When Zr_{Bi} (site 2 of 2) in SrBi2O4 (#12) (site fraction 1/8) is calculated with DD-r2SCANH (remark: doubtful), the calculated max. energy gap near EF is 2.149 eV.

When ZnIn5As5Sb (#42) (long dopant–dopant distance) is calculated with HSE, the calculated max. energy gap near EF is 0.310 eV and the calculated energy of the lowest unoccupied state relative to the highest occupied state is 0.000 eV.

We ran HISS on Y_{Sc} (site 2 of 2) in cubic scandia (#206) (site fraction 1/16) and found that its calculated max. energy gap near EF is 6.670 eV and its calculated energy of the lowest unoccupied state relative to the highest occupied state is 6.670 eV. As measured, undoped Sc2O3 (Ia-3) has a band gap of 6.0 eV (approximate).

When Sb_{Se} (site 1 of 4) in ordered In0.75Ga0.25Se (#187) (site fraction 1/24) is calculated with r2SCAN+D4, the calculated max. energy gap near EF is 0.491 eV and the calculated energy of the lowest unoccupied state relative to the highest occupied state is 0.000 eV.

We ran DD-r2SCANH on Ti_{Al} in Sr3Al2P4 (#15) (with 12.5% titanium) (remark: doubtful) and found that its calculated max. energy gap near EF is 1.480 eV.

When O_{F} (site 2 of 3) in CsY2F7 (#65) (site fraction 1/21) is calculated with HSE, the calculated max. energy gap near EF is 4.070 eV, the calculated energy of the lowest unoccupied state relative to the highest occupied state is 3.705 eV, the net magnetic moment of the simulation cell (spin only) is 1 μ_B and the largest local magnetic moment (spin contribution) is 0.901 μ_B.

We ran HSE on Zn substituting for Ga (site 2 of 3) in ScGa3Al3N7 (R3m) (16.7% Zn) (remark: doubtful: the moment doesn't fit the electron count, so bands are partly filled on this k-mesh) and found that its calculated max. energy gap near EF is 1.254 eV, its calculated energy of the lowest unoccupied state relative to the highest occupied state is 0.000 eV, its net magnetic moment of the simulation cell (spin only) is 0.750 μ_B and its largest local magnetic moment (spin contribution) is 0.480 μ_B.

We ran HSE on Si_{N} (6-fold site) in magnesium boron nitride (#123) (site fraction 1/24) (remark: doubtful: the moment doesn't fit the electron count, so bands are partly filled on this k-mesh) and found that its calculated max. energy gap near EF is 0.649 eV, its calculated energy of the lowest unoccupied state relative to the highest occupied state is 0.000 eV, its net magnetic moment of the simulation cell (spin only) is 1.252 μ_B and its largest local magnetic moment (spin contribution) is 0.249 μ_B.

When Si_{i}^× in Ti3SiO8 (#6) (simulation box of 24 atoms) is calculated with GGA-PBEsol, the calculated max. energy gap near EF is 1.594 eV and the calculated energy of the lowest unoccupied state relative to the highest occupied state is 0.539 eV.

We ran HSE06@PBE on N_{O} (1-fold site) in MoPO5 (#85) (with 10% nitrogen) (remark: doubtful) and found that its calculated max. energy gap near EF is 2.024 eV.

We ran HISS on Zn_{Cd} (site 4 of 7) in Cd7Se2Te5 (#160) (site fraction 1/21) and found that its calculated max. energy gap near EF is 1.385 eV and its calculated energy of the lowest unoccupied state relative to the highest occupied state is 1.385 eV. When Cd7Se2Te5 (alloy, F-43m) is measured, the band gap is 1.39 eV (film, 295 K, band-edge).

When As substituting for O in ZnAlNO (Pmc21) (1 in 8) is calculated with HSE (remark: doubtful), the calculated max. energy gap near EF is 0.941 eV.